Simulation summary

Calculations on Sn2Si2CGe3 [#38] with SCAN yield a density of states within about 0.2 eV of the Fermi energy of 0.114 states/eV per atom.
With EAM (force field), we obtain for WPt2 [Immm] (+3% biaxial strain in the (001) plane) (remark: without LO-TO splitting) a top zone-centre optical mode of 141 cm⁻¹.
With PET-OMAD-S (machine-learned potential), we obtain for ScInS2 [#160] (biaxial ε∥ = -1.2%, (0001) plane) an energy difference ΔE with respect to the unstrained lattice of 1.920 meV atom⁻¹ and an avg. in-plane stress (+ = tension) of -1.220 GPa.
Calculations on orthorhombic BaSi2 [Pnma] (+0.8% biaxial strain in the (010) plane) with MACE-MPA-0 (machine-learned potential) yield a V/N of 29.4 Å³ per atom. Experimentally, unstrained BaSi2 (Pnma) has a volume of 29.03 Å³/atom (diffraction).
Calculations on CaH2 [#136] with r2SCAN meta-GGA yield a calculated smallest direct gap of 3.299 eV.
Calculations on Ba3CaMg2 [#123] with r2SCAN meta-GGA yield a phonon-limited in-plane resistivity ρab at room temperature of 49.02 μΩ·cm, a phonon contribution to the c-axis resistivity at room temperature of 79.45 μΩ·cm, an electron-phonon interaction constant lambda of 0.333 and an electronic mean free path ℓ at room temperature of 4.981 nm.
With DFT (PBEsol), we obtain for Re3C [#187] a density of states within about 0.4 eV of the Fermi energy of 0.425 states/eV per atom and a highest Gamma-point phonon wavenumber of the calculated cell of 678.2 cm⁻¹.
With r2SCAN meta-GGA, we obtain for Hf3TiBi2P2 [#156] (remark: without LO-TO splitting) a top zone-centre optical mode of 377 cm⁻¹.